Calculated properties

When HfZrCrN$_{3}$ (P3m1, #156) is calculated with PET-OMat-S (machine-learned potential), the mean atomic volume is 11 A^3/atom.
We ran DFT (PBE) on ordered Sn$_{0.5}$Si$_{0.5}$C (P6$_{3}$mc, #186) and found that its mean atomic volume is 13 A^3/atom.
When WMoS$_{3}$Se (P3m1, #156) (-3% uniaxial strain along [0001]) is calculated with PET-OMat-S+D3(BJ) (machine-learned potential), the mean atomic volume is 18 A^3/atom.
We ran revPBE on ZnSiN$_{2}$ (R3m, #160) and found that its mean atomic volume is 11 A^3/atom.
We ran DFT (PBEsol) on MoSn$_{2}$ (P6$_{2}$22, #180) and found that its mean atomic volume is 19 A^3/atom.
We ran DFT (PBEsol) on Ba2HfNbO6 (P4/mmm, #123) and found that its mean atomic volume is 14 A^3/atom.
When InAuAl$_{2}$P$_{4}$ (Pmm2, #25) is calculated with GFN1-xTB (tight binding), the mean atomic volume is 23 A^3/atom.
We ran rigid-ion Morse (force field) on SnSiGe$_{2}$O$_{8}$ (C2/m, #12) (C2/m order with 33% unlike pairs) and found that its mean atomic volume is 10 A^3/atom.
When Bi$_{2}$O$_{2}$Se (I4/mmm, #139) (-3% uniaxial strain along [001]) is calculated with PBE+D3(BJ), the mean atomic volume is 19 A^3/atom. Measurements on unstrained Bi2O2Se (I4/mmm) find a volume of 18.49 Å³/atom (diffraction).
When MgCd$_{2}$Zn$_{2}$S$_{5}$ (R3m, #160) is calculated with WC, the mean atomic volume is 22 A^3/atom.
When Cr$_{2}$AlSbSe$_{6}$ (R3, #146) is calculated with DFT (PBEsol), the mean atomic volume is 23 A^3/atom.
When ordered Nb$_{0.75}$Ta$_{0.25}$Co$_{3}$ (R$\bar{3}$m, #166) is calculated with SevenNet-0 (machine-learned potential), the mean atomic volume is 12 A^3/atom.